{"compound": "Ni1 Pa1 S3 Tl1", "space_group": "Cmcm", "method": "r2SCAN", "electron density-of-states effective mass [m0]": 13, "N_c at 300 K [cm^-3]": 1.2e+21, "energy offset of the second conduction band from the first [eV]": 0.00, "m_h [m0]": 3.6, "hole DOS mass m_dh [m0]": 7.2, "effective valence band density of states (300 K) [cm^-3]": 4.9e+20}
{"compound": "CaAuIn3", "space_group": "P21/m", "method": "r2SCAN", "unscreened Drude ħω_p [eV]": 4.45, "lowest unscreened intraband plasma energy over electric-field directions [eV]": 3.79, "lowest plasmon frequency [eV]": 10.92, "plasmonic quality factor −ε_1/ε_2 at 633 nm": 0.41, "total solar absorptance of an opaque surface [%]": 33, "VLT (10 nm film) [%]": 18}
{"compound": "In2 S3", "space_group": "Imm2", "method": "r2SCAN+rVV10", "d_NN(In–S) [Å]": 2.39}
{"compound": "Ga2 Mg4 Y1", "space_group": "Cmmm", "method": "r2SCAN", "average volume per atom [Å^3/atom]": 21.6}
{"compound": "Bi3 S3 Se1", "space_group": "P2_1/m", "method": "r2SCAN+rVV10", "ω_p [eV]": 3.94, "rms Fermi velocity ⟨v_F²⟩^(1/2) [×10⁵ m/s]": 8.03, "product of resistivity and mean free path [×10⁻¹⁶ Ω m²]": 29.2, "lowest Drude plasma frequency [eV]": 0.82, "ω_p,max [eV]": 5.43, "ρλ product along the best axis [×10⁻¹⁶ Ω m²]": 17.2}
{"compound": "Au3 La2 Zn1", "space_group": "Fmmm", "method": "r2SCAN", "zz component of the Zn electric-field-gradient tensor in its principal axis system [×10²¹ V/m²]": 10.4, "Zn quadrupolar asymmetry parameter η_Q": 0.06, "unsigned quadrupole coupling constant (QCC) of Zn [MHz]": 30.6, "highest Zn NQR frequency [MHz]": 9.17}
{"compound": "C1 Rh1 Ru2 Y1", "space_group": "P4/mmm", "method": "r2SCAN", "yttrium 4d occupation number per atom": 2.0, "occupied Y 4d band center relative to the Fermi level [eV]": -2.65, "ruthenium 4d occupation number per atom": 7.1, "occupied Ru 4d band center relative to the Fermi level [eV]": -2.35, "rhodium 4d occupation number per atom": 8.0, "occupied Rh 4d band center relative to the Fermi level [eV]": -3.04}
{"compound": "Ce6 Os2 Pb1", "space_group": "C2/m", "method": "r2SCAN", "magnetic moment at the Os site [μB]": -0.12, "magnetic moment at the Pb site [μB]": -0.05}
{"compound": "Ag3 Sc1 Te6 Y2", "space_group": "C2/m", "method": "r2SCAN+rVV10 shifted to the HSE06 gap", "principal refractive index at 589 nm (34° from a)": 3.70, "RI at 589 nm (46° from the c axis)": 4.16, "refractive index along the b axis at 589 nm": 4.28}
{"compound": "C12H8BrClN2O4", "space_group": "P-1", "method": "r2SCAN+rVV10", "effective hole mass 10° away from the [10−1] direction [m0]": 3.9, "hole effective mass m_h* at 13° from the b* axis [m0]": 6.4, "effective hole mass 16° away from the [101] direction [m0]": 42}
{"compound": "Cs1 F7 Rb2 Ti1", "space_group": "P4/mbm", "method": "r2SCAN", "unsigned quadrupole coupling constant (QCC) of Rb [MHz]": 3.04, "highest Rb NQR frequency [MHz]": 1.52, "zz component of the Ti electric-field-gradient tensor in its principal axis system [×10²¹ V/m²]": 0.99, "Ti quadrupolar asymmetry parameter η_Q": 0.14, "unsigned quadrupole coupling constant (QCC) of Ti [MHz]": 5.91, "highest Ti NQR frequency [MHz]": 1.27}
{"compound": "Sc3ZrRh4", "space_group": "R-3m", "method": "r2SCAN", "zz component of the Zr electric-field-gradient tensor in its principal axis system [×10²¹ V/m²]": 0.03}
{"compound": "Np1 S3 Sc1", "space_group": "Cmcm", "method": "r2SCAN", "average volume per atom [Å^3/atom]": 21.4}
{"compound": "La5 Pd2 Rh2", "space_group": "Cmce", "method": "r2SCAN", "hyperbolic spectral bandwidth Δ(ħω) [eV]": 0.00, "absorptive part ε_2 of the interband dielectric function averaged from 800 to 2500 nm": 48}
{"compound": "Cu1 F6 Hg1 Li2", "space_group": "P2_1/c", "method": "r2SCAN", "distance to the convex hull [meV/atom]": 49, "cohesive energy (E_coh) [eV atom⁻¹]": 3.54, "density ρ [g/cm³]": 5.65, "spin-orbit-corrected formation energy per atom [eV atom⁻¹]": -2.251}
{"compound": "Mn3 Nb1 Ni2 O24 P6", "space_group": "P1", "method": "r2SCAN+U", "nickel 3d occupation number per atom": 8.2, "barycentre of the filled part of the Ni 3d band referenced to the valence band edge E_v [eV]": -3.92, "manganese 3d occupation number per atom": 4.8, "barycentre of the filled part of the Mn 3d band referenced to the valence band edge E_v [eV]": -3.86, "niobium 4d occupation number per atom": 2.5, "barycentre of the filled part of the Nb 4d band referenced to the valence band edge E_v [eV]": -5.98}
{"compound": "C1 Cu1 Na2 O7 S1", "space_group": "P2_1/m", "method": "HSE06", "largest magnitude of the magnetisation integrated over one Cu-centred atomic sphere [μB]": 0.71}
{"compound": "C16H12FeN6S4", "space_group": "P2_1/c", "method": "r2SCAN+rVV10", "average volume per atom [Å^3/atom]": 12.1}
{"compound": "Cs3 Np3 Se8 Tl1", "space_group": "R-3m", "method": "r2SCAN+rVV10", "neptunium 5f occupation number per atom": 4.0, "barycentre of the filled part of the Np 5f band referenced to the valence band edge E_v [eV]": -1.02, "selenium 4p occupation number per atom": 4.6, "barycentre of the filled part of the Se 4p band referenced to the valence band edge E_v [eV]": -2.34}
{"compound": "Hf5NbIn2", "space_group": "I4/mmm", "method": "r2SCAN", "calculated SOC-corrected band gap [eV]": 0.00}
{"compound": "Ni1 Sc3 Si3", "space_group": "C2/m", "method": "r2SCAN", "zz component of the Ni electric-field-gradient tensor in its principal axis system [×10²¹ V/m²]": 2.39, "Ni quadrupolar asymmetry parameter η_Q": 0.68, "unsigned quadrupole coupling constant (QCC) of Ni [MHz]": 9.37, "highest Ni NQR frequency [MHz]": 5.03}
{"compound": "Br6 Se4 Yb1", "space_group": "P-1", "method": "r2SCAN+rVV10", "resistivity–mean free path product along the worst axis [×10⁻¹⁶ Ω m²]": 503, "charge-current spin polarization P_j [%]": 100}
{"compound": "Hf1 Mn1 Mo1", "space_group": "Imma", "method": "r2SCAN", "average volume per atom [Å^3/atom]": 16.5}
{"compound": "SrInBi", "space_group": "P3m1", "method": "r2SCAN+rVV10", "d_NN(In–Bi) [Å]": 3.03, "d_NN(Sr–In) [Å]": 3.38}
{"compound": "Ga1 Mo3 S8 V1", "space_group": "R3m", "method": "HSE06", "calculated E_g^dir [eV]": 0.67}
{"compound": "Co3 Ga2 Tb1", "space_group": "P6/mmm", "method": "r2SCAN", "average volume per atom [Å^3/atom]": 14.8}
{"compound": "Al2 As2 Ba1 O7", "space_group": "R32", "method": "r2SCAN", "B/G ratio": 2.71, "P-wave velocity V_P [km s⁻¹]": 5.20, "transverse elastic wave velocity v_t [km s⁻¹]": 2.58, "average sound velocity [km s⁻¹]": 2.90, "Debye characteristic temperature [K]": 340, "minimum lattice thermal conductivity [W m-1 K-1]": 0.89}
{"compound": "Au2 F5", "space_group": "C2/c", "method": "r2SCAN", "calculated bandgap energy [eV]": 0.17}
{"compound": "NiAu2GeO4", "space_group": "P2/m", "method": "r2SCAN+U", "b-axis hole effective mass [m0]": 0.32, "effective hole mass 11° away from the [10−1] direction [m0]": 0.82, "hole effective mass along [101] [m0]": 2.5}
{"compound": "Fr1 Pa1 S3", "space_group": "Pm-3m", "method": "HSE06", "calculated E_g^dir [eV]": 2.08, "calculated SOC-corrected band gap [eV]": 1.83, "calculated direct gap E_g,dir with spin-orbit coupling included [eV]": 1.83}
{"compound": "C11H8BrN3O", "space_group": "P-1", "method": "r2SCAN+rVV10", "average volume per atom [Å^3/atom]": 10.4, "measured": "volume = 10.68 Å³/atom (120 K, diffraction)"}
{"compound": "Mg2 Pd3 Y3", "space_group": "P6_3/mcm", "method": "r2SCAN", "450 nm reflectance [%]": 43, "550 nm reflectance [%]": 60, "633 nm reflectance [%]": 61, "650 nm reflectance [%]": 61}